DFT results

a learned potential, on a structure that the potential relaxed and DFT didn't predicts that Ru$_2$GeSi (space group P2$_1$) has a MLIP-relaxed volume (no DFT relaxation) of 13.49 Å³ per atom, a MLFF formation energy E$_{form}$ of the MLFF-optimised structure without DFT re-optimisation of -0.481 eV/atom and a ΔE$_{MLIP}$ vs. competing phases (MLIP-relaxed, not DFT-relaxed) of 13 meV/atom.

a learned potential, on a structure that the potential relaxed and DFT didn't gives BaMn$_2$O$_4$ (space group P2$_1$/m) a MLIP-relaxed volume (no DFT relaxation) of 12.38 Å³ per atom, a MLFF formation energy E$_{form}$ of the MLFF-optimised structure without DFT re-optimisation of -2.261 eV/atom and a ΔE$_{MLIP}$ vs. competing phases (MLIP-relaxed, not DFT-relaxed) of 156 meV/atom.

a learned potential, on a structure that the potential relaxed and DFT didn't predicts that Cu$_2$TeS$_3$ (space group Pm) has a MLIP-relaxed volume (no DFT relaxation) of 18.48 Å³ per atom, a MLFF formation energy E$_{form}$ of the MLFF-optimised structure without DFT re-optimisation of -0.118 eV/atom and a ΔE$_{MLIP}$ vs. competing phases (MLIP-relaxed, not DFT-relaxed) of 52 meV/atom.

a learned potential, on a structure that the potential relaxed and DFT didn't gives Ni$_5$Pd$_5$CuSn (space group P4mm) a MLIP-relaxed volume (no DFT relaxation) of 13.08 Å³ per atom, a MLFF formation energy E$_{form}$ of the MLFF-optimised structure without DFT re-optimisation of -0.166 eV/atom and a ΔE$_{MLIP}$ vs. competing phases (MLIP-relaxed, not DFT-relaxed) of 62 meV/atom.

a learned potential, on a structure that the potential relaxed and DFT didn't predicts that Bi2Ni6O11 (space group P-1) has a MLIP-relaxed volume (no DFT relaxation) of 11.34 Å³ per atom, a MLFF formation energy E$_{form}$ of the MLFF-optimised structure without DFT re-optimisation of -1.033 eV/atom and a ΔE$_{MLIP}$ vs. competing phases (MLIP-relaxed, not DFT-relaxed) of 77 meV/atom.

a learned potential, on a structure that the potential relaxed and DFT didn't predicts that MnZrBr$_6$ (space group R$\bar{3}$) has a MLIP-relaxed volume (no DFT relaxation) of 27.87 Å³ per atom, a MLFF formation energy E$_{form}$ of the MLFF-optimised structure without DFT re-optimisation of -1.414 eV/atom and a ΔE$_{MLIP}$ vs. competing phases (MLIP-relaxed, not DFT-relaxed) of 53 meV/atom.

a learned potential, on a structure that the potential relaxed and DFT didn't gives ScNi$_2$Sn (space group P6$_3$/mmc) a MLIP-relaxed volume (no DFT relaxation) of 15.72 Å³ per atom, a MLFF formation energy E$_{form}$ of the MLFF-optimised structure without DFT re-optimisation of -0.591 eV/atom and a ΔE$_{MLIP}$ vs. competing phases (MLIP-relaxed, not DFT-relaxed) of 37 meV/atom. Experiment gives ScNi2Sn (Fm-3m) a volume of 15.10 Å³/atom (diffraction).

a learned potential, on a structure that the potential relaxed and DFT didn't predicts that Sr7Mn5Re6O32 (space group R3) has a MLIP-relaxed volume (no DFT relaxation) of 13.74 Å³ per atom, a MLFF formation energy E$_{form}$ of the MLFF-optimised structure without DFT re-optimisation of -2.249 eV/atom and a ΔE$_{MLIP}$ vs. competing phases (MLIP-relaxed, not DFT-relaxed) of 53 meV/atom.

a learned potential, on a structure that the potential relaxed and DFT didn't predicts that Sr$_2$CoRuO$_6$ (space group Cmc2$_1$) has a MLIP-relaxed volume (no DFT relaxation) of 11.94 Å³ per atom, a MLFF formation energy E$_{form}$ of the MLFF-optimised structure without DFT re-optimisation of -2.045 eV/atom and a ΔE$_{MLIP}$ vs. competing phases (MLIP-relaxed, not DFT-relaxed) of 4 meV/atom.

a learned potential, on a structure that the potential relaxed and DFT didn't gives MnRuAs (space group P4/nmm) a MLIP-relaxed volume (no DFT relaxation) of 15.89 Å³ per atom, a MLFF formation energy E$_{form}$ of the MLFF-optimised structure without DFT re-optimisation of -0.302 eV/atom and a ΔE$_{MLIP}$ vs. competing phases (MLIP-relaxed, not DFT-relaxed) of 54 meV/atom. In the lab, MnRuAs (P-62m) shows a volume of 14.76 Å³/atom (diffraction).

a learned potential, on a structure that the potential relaxed and DFT didn't predicts that Mg$_2$SnVO$_6$ (space group P1) has a MLIP-relaxed volume (no DFT relaxation) of 10.52 Å³ per atom, a MLFF formation energy E$_{form}$ of the MLFF-optimised structure without DFT re-optimisation of -2.577 eV/atom and a ΔE$_{MLIP}$ vs. competing phases (MLIP-relaxed, not DFT-relaxed) of 40 meV/atom.

a learned potential, on a structure that the potential relaxed and DFT didn't predicts that Mg$_3$Si$_7$B$_{48}$S$_{17}$ (space group P1) has a MLIP-relaxed volume (no DFT relaxation) of 12.00 Å³ per atom, a MLFF formation energy E$_{form}$ of the MLFF-optimised structure without DFT re-optimisation of -0.367 eV/atom and a ΔE$_{MLIP}$ vs. competing phases (MLIP-relaxed, not DFT-relaxed) of 85 meV/atom.

a learned potential, on a structure that the potential relaxed and DFT didn't gives Sr$_2$SbN$_3$ (space group Cmc2$_1$) a MLIP-relaxed volume (no DFT relaxation) of 18.94 Å³ per atom, a MLFF formation energy E$_{form}$ of the MLFF-optimised structure without DFT re-optimisation of -0.495 eV/atom and a ΔE$_{MLIP}$ vs. competing phases (MLIP-relaxed, not DFT-relaxed) of 136 meV/atom.

a learned potential, on a structure that the potential relaxed and DFT didn't predicts that Nb$_2$NiSi$_2$ (space group P4/mbm) has a MLIP-relaxed volume (no DFT relaxation) of 14.24 Å³ per atom, a MLFF formation energy E$_{form}$ of the MLFF-optimised structure without DFT re-optimisation of -0.543 eV/atom and a ΔE$_{MLIP}$ vs. competing phases (MLIP-relaxed, not DFT-relaxed) of 173 meV/atom.

a learned potential, on a structure that the potential relaxed and DFT didn't gives MnTaO3F (space group Pmn21) a MLIP-relaxed volume (no DFT relaxation) of 12.08 Å³ per atom, a MLFF formation energy E$_{form}$ of the MLFF-optimised structure without DFT re-optimisation of -2.907 eV/atom and a ΔE$_{MLIP}$ vs. competing phases (MLIP-relaxed, not DFT-relaxed) of 31 meV/atom.

a learned potential, on a structure that the potential relaxed and DFT didn't gives Be$_2$GeB$_2$O$_7$ (space group P1) a MLIP-relaxed volume (no DFT relaxation) of 9.60 Å³ per atom, a MLFF formation energy E$_{form}$ of the MLFF-optimised structure without DFT re-optimisation of -2.555 eV/atom and a ΔE$_{MLIP}$ vs. competing phases (MLIP-relaxed, not DFT-relaxed) of 126 meV/atom.